First-principles data

In<sub>3</sub>Ga<sub>2</sub>P<sub>3</sub>As<sub>2</sub> [No. 44], biaxially strained by -0.75% in the (010) plane by DFT-HSE06 → theoretical E<sub>g</sub> 1.44 eV
AlN [F-43m] by DFT-HSE06 → theoretical E<sub>g</sub> 4.61 eV [measured: band gap = 5.34 eV (zinc blende, indirect)]
LaCN2Cl [P21/m] by DFT-HSE06 → theoretical E<sub>g</sub> 4.75 eV
CuBr2 [C2/m] by GFN1-xTB (tight binding) (remark: doubtful: it relaxed to a cell whose proportions differ from the given one's by over 8%) → theoretical E<sub>g</sub> 0.00 eV
Rb<sub>2</sub>NaAgTi<sub>2</sub>O<sub>6</sub> [No. 5], applied [001]–[010] shear of +6.75% by HSE03 → theoretical E<sub>g</sub> 3.74 eV
HfPtS<sub>4</sub> [No. 10] by HSE06@PBE → theoretical E<sub>g</sub> 1.31 eV
Ba2ZrSnO6 [P4/mmm], +2.4% biaxial strain in the (001) plane by DFT-PBEsol → theoretical E<sub>g</sub> 2.14 eV [measured: unstrained BaZr0.5Sn0.5O3 (alloy, Pm-3m): band gap = 4.2 eV (UV-vis diffuse reflectance at room temperature)]
β-Mg3As2 [P-3m1] by DFT-r2SCAN → theoretical E<sub>g</sub> 1.40 eV [measured: Mg3As2 (cubic, Ia-3): band gap = 2.6 eV]
Al2AsSb [P3m1], +2% uniaxial strain along [1-100], other dimensions held by PBEsol0 → theoretical E<sub>g</sub> 1.61 eV
CuFeSeTe [No. 25] by DFT-PBE (remark: doubtful: so small a gap may close between the k-points) → theoretical E<sub>g</sub> 0.02 eV
Co2P [Pnma], +2.4% biaxial strain in the (100) plane by DFT-PBEsol → theoretical E<sub>g</sub> 0.00 eV
WMo3N2 [P-4m2], P-4m2 order with 33% unlike pairs by rSCAN → theoretical E<sub>g</sub> 0.00 eV
MgZnSe<sub>2</sub> [No. 8], uniaxial [001] strain of +1.2% by HSE06@PBE → theoretical E<sub>g</sub> 2.80 eV
BaCaF2Cl2 [R-3m], on the lattice of BaSrF2Cl2 by HSE06@PBE → theoretical E<sub>g</sub> 5.64 eV
monoclinic LaBO<sub>3</sub>, uniaxial [001] strain of +2% by DFT-HSE06 → theoretical E<sub>g</sub> 6.19 eV
BaNbMnSb2 [I-4m2], on the lattice of BaNbMnAs2 by DFT-PBEsol → theoretical E<sub>g</sub> 0.00 eV
cubic BiF<sub>3</sub> by DFT-r2SCAN → theoretical E<sub>g</sub> 4.79 eV
In<sub>4</sub>TeSe<sub>2</sub>S [No. 42], biaxially strained by -2% in the (001) plane by DFT-PBEsol → theoretical E<sub>g</sub> 0.00 eV
Pd<sub>3</sub>CuSn<sub>2</sub> [No. 71] by DFT-PBE → theoretical E<sub>g</sub> 0.00 eV
In<sub>2</sub>GaSb<sub>3</sub>N<sub>6</sub> [No. 8] by HSE06@PBE → theoretical E<sub>g</sub> 1.46 eV
GaAl<sub>7</sub>N<sub>8</sub> [No. 8], at 7.5 GPa by DFT-PBEsol → theoretical E<sub>g</sub> 4.04 eV
gamma-Ge3N4 [Fd-3m] by HSE06@PBE → theoretical E<sub>g</sub> 3.11 eV
spinel ZnAl<sub>2</sub>S<sub>4</sub> by DFT-HSE06 → theoretical E<sub>g</sub> 3.43 eV [measured: band gap = 3.5 eV (single crystal, 300 K, optical absorption edge)]
Na<sub>2</sub>CoGaO<sub>4</sub> [No. 164], at 5 GPa by DFT (LDA) → theoretical E<sub>g</sub> 1.03 eV
LaAlO3 [I4/mcm], +1% biaxial strain in the (001) plane by WC → theoretical E<sub>g</sub> 3.61 eV [measured: unstrained LaAlO3 (rhombohedral perovskite, R-3c): band gap = 5.5 eV (single crystal, 300 K, VUV optical absorption)]
LiBiI<sub>4</sub> [No. 12] by GW (G₀W₀@PBE) → theoretical E<sub>g</sub> 2.94 eV
wurtzite ZnO, uniaxial [11-20] strain of -0.75% by DFT-PBEsol → theoretical E<sub>g</sub> 0.69 eV [measured: unstrained ZnO (wurtzite, P63mc): band gap = 3.37 eV (bulk)]
Rh<sub>3</sub>O<sub>4</sub> [No. 227] by DFT-r2SCAN → theoretical E<sub>g</sub> 0.63 eV
Al<sub>2</sub>NP [No. 187] by DFT (LDA) → theoretical E<sub>g</sub> 0.31 eV
Bi<sub>2</sub>FeAlO<sub>6</sub> [No. 146], uniaxial [1-100] strain of +1.2% by DFT-PBE (remark: not the ground state) → theoretical E<sub>g</sub> 0.92 eV
La<sub>2</sub>NiZnO<sub>6</sub> [No. 148], uniaxial [0001] strain of +3% by DFT-HSE06 → theoretical E<sub>g</sub> 2.30 eV
CaMg3H8 [Immm], at 6 GPa by GLLB-SC → theoretical E<sub>g</sub> 5.36 eV